Simulation summary

* WMo₃S₈ (space group P-6m2, #187), +0.75% uniaxial strain along [11-20]: PET-OMat-S+D3(BJ) (machine-learned potential) volume 17.6 Å³/atom
* Zr₃NbN₄ (space group I4/mmm, #139): MACE-MPA-0 (machine-learned potential) volume 11.9 Å³/atom
* ZrPtSe₄ (space group P2/m, #10), at 1 GPa: rev-vdW-DF2 volume 22.4 Å³/atom
* SnGeS₂ (space group Pmn2₁, #31), at 2 GPa: LDA volume 20.3 Å³/atom
* calcium titanate (CaTiO₃) (space group Amm2, #38): SCAN volume 11.5 Å³/atom; vs experimental value: CaTiO3 (Pnma): volume 11.17 Å³/atom (298 K, diffraction)
* Al₂PSb (space group R3m, #160), -1% biaxial strain in the (10-10) plane: PET-OMAD-S (machine-learned potential) volume 24.2 Å³/atom
* La₂TiGaO₆ (space group P4/mmm, #123), at 10 GPa: PBEsol volume 11.2 Å³/atom
* BaSr₂Ti₃O₉ (space group P4/mmm, #123), -0.8% biaxial strain in the (001) plane: r²SCAN volume 12.1 Å³/atom
* CaBi₂O₄ (space group Imma, #74): CHGNet 0.3.0 (machine-learned potential) volume 17.3 Å³/atom
* TiNiGe (space group Pnma, #62), at 9 GPa: PBEsol volume 12.9 Å³/atom
* beta-GaAlO₃ (space group C2/m, #12): MACE-MPA-0 (machine-learned potential) volume 10.2 Å³/atom
* Sc₃InN₄ (space group Pm-3m, #221): r²SCAN volume 11.8 Å³/atom